formula  space group  case  theory  remark  result  measured
CdSe  P6$_{3}$/mmc  -  DFT-PBEsol  -  density 6.997 g/cm³; mean distance to the nearest neighbour 2.832 Å; lattice constant a 3.993 Å; lattice constant c 6.580 Å; shortest distance from Cd to another atom 2.832 Å  CdSe (hexagonal, P63mc): density 5.67 g/cm³
CuAgAl2Se4  I-4  -  PET-OMAD-S (machine-learned potential)  -  shear modulus (Hill average) 20.82 GPa; Young's modulus (Hill average) 56.40 GPa; highest zone-centre vibration of the computed cell 355.4 cm⁻¹; energy of mixing from AgAlSe2 and CuAlSe2 in the I-42d structure 8.205 meV/atom; Poisson's ratio (Hill average) 0.355; longitudinal speed of sound in a polycrystal 4.318 km/s  -
NbSi$_{4}$Ta$_{5}$  P4/m  -  PET-OMat-S (machine-learned potential)  -  transverse speed of sound in a polycrystal 2.981 km/s; elastic Debye temperature 393.1 K  -
AsCl$_{3}$FRb  P1  -  DFT-PBEsol  -  bulk modulus 9 GPa  -
orthorhombic GdO$_{3}$Sc  -  -1% uniaxial strain along [001]  DFT-PBEsol  -  lowest optical phonon at the zone centre (negative if imaginary) 82.05 cm⁻¹  -
AuScZn$_{2}$  Fm$\bar{3}$m  -  r2SCAN+SOC  -  density of states within about 0.2 eV of the Fermi level 0.276 states/eV per atom; mean Fermi velocity 6.682 10⁵ m/s  -
Ba$_{3}$CuN$_{2}$O  P4/mmm  -  DFT-r2SCAN  -  formation energy -1.12 eV per atom  -
As$_{2}$B$_{4}$GaP$_{2}$Sb  P1  -  DFT-PBEsol  -  hole mass (harmonic mean over directions) 0.255 m_e; shear modulus (Hill average) 101.9 GPa; Young's modulus (Hill average) 240.1 GPa; highest zone-centre vibration of the computed cell 721.5 cm⁻¹; energy of mixing from GaB4P4Sb and GaB4As4Sb in the I-4 structure 2.372 meV/atom; Poisson's ratio (Hill average) 0.178  -
monteponite (CdO)  -  -1.6% uniaxial strain along [001]  PET-OMat-S (machine-learned potential)  -  energy relative to the unstrained cell 1.275 meV/atom; uniaxial stress, positive in tension -1.873 GPa  -
Ta2O5  Cmmm  +1.6% biaxial strain in the (010) plane  DFT-PBEsol  -  energy relative to the unstrained cell 11.11 meV/atom; mean in-plane stress, positive in tension 7.876 GPa  -
D03 Fe$_{3}$Si  -  -3.6% uniaxial strain along [110], other dimensions held  DFT-HSE06  -  density of states within about 0.2 eV of the Fermi level 0.231 states/eV per atom; spin polarisation near the Fermi level 2.93 %; largest spin moment on one atom 2.907 μB  unstrained Fe3Si (DO3 ordered, Fm-3m): ordered moment 1.35 μB (for Fe, polarized neutron diffraction)
ClScSe  Pmmn  -  HSE06+D3  -  lattice constant a 3.748 Å; lattice constant b 5.353 Å; lattice constant c 7.581 Å; density 3.479 g/cm³; mean distance to the nearest neighbour 2.565 Å; mean distance from Se to its 4 nearest neighbours 2.690 Å  -
PtS$_{2}$Se$_{2}$Ti  P$\bar{3}$m1  at 1.5 GPa  HSE06+D3(BJ)  without LO-TO splitting  highest zone-center phonon frequency 365 cm⁻¹  -
Cd2Si2PSb3  C2  -  MACE-MPA-0 (machine-learned potential)  -  volume 28.4 Å³ per atom  -
body-centered cubic Ru  -  -  LAK  -  density of states within about 0.2 eV of the Fermi level 1.927 states/eV per atom; mean Fermi velocity 3.739 10⁵ m/s; energy relative to the hcp structure 595.9 meV/atom  -
CaF$_{6}$VZn  P312  +1.2% biaxial strain in the (0001) plane  MACE-MPA-0 (machine-learned potential)  -  energy relative to the unstrained cell 1.113 meV/atom; mean in-plane stress, positive in tension 1.089 GPa  -